Pb2HgS3 (space group No. 139) | MACE-MPA-0 (machine-learned potential) | mean atomic volume 26.2 Å³/atom
La3Co2O7 (space group No. 139) | r²SCAN+rVV10 | calculated band gap E_g 0.00 eV
NaBiS2 (space group P4/mmm) | LDA | energy difference ΔE with respect to the R-3m phase 85.80 meV per atom
GaB3N4 (space group No. 44), at 4 GPa | r²SCAN+D3(BJ) | mean atomic volume 9.6 Å³/atom
SnGeSeTe (space group No. 47) | r²SCAN | formation enthalpy -0.14 eV/atom
HfGe3O8 (space group No. 9) | PBEsol0 | calculated band gap E_g 5.12 eV
SrTiH4 (space group R-3m), at 2 GPa | r²SCAN (remark: without LO-TO splitting) | ω_max(Γ) 1546 cm⁻¹
AuSn4InSb4 (space group No. 3), -0.5% uniaxial strain along [001] | rev-vdW-DF2 (remark: doubtful) | mean density of states in a window of roughly ±0.2 eV centred on E_F 0.486 states/eV per atom
Mg4NiRhRu2Sb4 (space group No. 23) | HSE06 | mean density of states in a window of roughly ±0.4 eV centred on E_F 0.369 states/eV per atom
ordered Ba0.75Sr0.25O (space group No. 38) | MS1 | formation enthalpy -2.64 eV/atom
Pb2HfSnO6 (space group No. 123) | MGGAC | direction-averaged hole mass m_h (harmonic mean) 0.524 m0
LN-type ZnTiO3, +3.6% uniaxial strain along [0001] | HSE06 | calculated direct gap E_g,dir 4.687 eV | strain energy per atom 8.266 meV per atom | uniaxial stress (+ tensile, − compressive) 7.481 GPa; vs measured: unstrained ZnTiO3 (R-3): band gap = 3.06 eV
Sc2Pt2Al (space group No. 71) | PBEsol (remark: without LO-TO splitting) | ω_max(Γ) 364 cm⁻¹
Zr3ZnIn2 (space group No. 123) | PBEsol | a 3.084 Å | c-axis lattice parameter 12.66 Å | density ρ 7.839 g/cm^3 | mean nearest-neighbor separation 2.978 Å
cubic double perovskite Ba2YNbO6, +1.6% biaxial strain in the (001) plane | r²SCAN | mean atomic volume 15.5 Å³/atom; vs measured: unstrained Ba2YNbO6 (Fm-3m): volume = 14.99 Å³/atom (diffraction)
RbLiZnTe2 (space group I-4m2), on the lattice of KLiZnTe2 | LDA | B_0 36 GPa
InAl5As3P3 (space group No. 156), at 1.5 GPa | HSE06 | calculated direct gap E_g,dir 2.103 eV
C16H12N8Se2 (space group No. 2) | SCAN0 | calculated band gap E_g 3.72 eV
Cs2BaZn2Se4 (space group No. 12) | SevenNet-0+D3(BJ) (machine-learned potential) | formation enthalpy -1.22 eV/atom
Ca4AgSnN2 (space group Amm2) | SOGGA | mean density of states in a window of roughly ±0.2 eV centred on E_F 0.289 states/eV per atom
YbPt5 (space group Cm), +1% biaxial strain in the (001) plane | PBEsol (remark: doubtful: the average over energy may be far from the value at the Fermi level itself, and can even change the other way) | mean density of states in a window of roughly ±0.2 eV centred on E_F 3.167 states/eV per atom
FeAg2 (space group No. 62) | MACE-MPA-0 (machine-learned potential) | softest optical mode frequency at q = 0 (negative if unstable) 27.94 cm⁻¹
In2TeSe (space group P3m1) | r²SCAN+rVV10 | average electron effective mass 0.09 m0
Pb3WO6 (space group No. 225) | HSE03 | calculated direct gap E_g,dir 1.096 eV